crystal  space group  case  theory  remark  result  experiment
Mn2Co4InSn  R-3m  (11-23) surface  r2SCAN  -  E<sub>surf</sub> 1.67 J m⁻²  -
scandium rhodium germanide (ScRhGe)  No. 62  -  HSE06  -  calculated band gap 0.00 eV  -
calcium tin telluride (Ca<sub>3</sub>SnTe<sub>4</sub>)  No. 166  -  r2SCAN+rVV10  -  calculated band gap 1.50 eV  -
Li<sub>3</sub>Ti<sub>4</sub>NiPt<sub>3</sub>In<sub>3</sub>Sn  No. 8  -  r2SCAN+rVV10  -  rigidity modulus 68 GPa; Young's modulus 176 GPa  -
ScTiCu3  I4mm  -  r2SCAN  -  formation energy per atom -0.15 eV atom⁻¹  -
beta-yttrium pyrosilicate  -  temperature: 300  Boltzmann equation in r2SCAN  -  avg. lattice thermal conductivity (LTC) at 300 K with the r2SCAN meta-GGA 8.3 W/m·K; worst-direction phonon thermal conductivity k<sub>ph</sub> at 300 K (Boltzmann transport, r2SCAN) 6.22 W/m·K; lattice thermal conductivity anisotropy ratio κ<sub>max</sub>/κ<sub>min</sub> at 300 K (BTE, r2SCAN) 1.69; r2SCAN Boltzmann-equation mean phonon linewidth relative to frequency at 300 K 1.71 %; fractional contribution of intermode tunnelling to κ<sub>ph</sub> at T = 300 K from the phonon Boltzmann equation in r2SCAN 3.49 %  thermal conductivity 6.3 W/(m K) (polycrystal, 295 K, steady-state thermoreflectance)
titanium beryllium germanide (TiBeGe)  No. 194  (10-11) slab  r2SCAN  -  workfunction 3.90 eV  -
ZrTi intermetallic  No. 51  -  PBEsol  -  magnetic moment 0.00 μ_B/atom  -
gallium zirconium niobium oxide (GaZr<sub>2</sub>NbO<sub>8</sub>)  No. 121  -  r2SCAN  -  hydrostatic charge constant (d<sub>h</sub>) 0.0 pC/N; largest shear piezoelectric strain constant 156.1 pC/N; highest piezoelectric coupling k² for thickness-shear vibration 56.1 %  -
calcium copper oxide (CaCu<sub>3</sub>O<sub>4</sub>)  No. 223  -  r2SCAN+U  -  highest zone-centre vibrational wavenumber excluding the longitudinal-optical (LO) shift 567 1/cm; fraction of the total IR intensity in the strongest line 49 %; maximum IR mode intensity 1868 km/mol per formula unit; volume-normalized sum of all IR mode intensities 44.63 km/mol per Å³  -
molybdenum fluoride (Mo<sub>2</sub>F)  No. 164  -  r2SCAN  -  magnetic moment 0.00 μ_B/atom  -
LiCaCuSiS<sub>4</sub>  No. 82  -  r2SCAN  -  magnetic moment 0.00 μ_B/atom  -
sodium beryllium nitride (Na<sub>4</sub>BeN<sub>2</sub>)  No. 166  -  HSE06  -  calculated band gap 1.27 eV  -
BeSiB<sub>2</sub>As<sub>4</sub>(114) surface  No. 82  -  r2SCAN  may be polar  E<sub>surf</sub> 1.33 J m⁻²  -
cesium magnesium tin chloride (Cs<sub>2</sub>MgSnCl<sub>6</sub>)  No. 225  -  r2SCAN  -  magnetic moment 0.00 μ_B/atom  -
LiBO2  P21/c  -  HSE06  -  calculated direct band gap 7.46 eV  optical gap 7.56 eV (vacuum-UV transmission cutoff)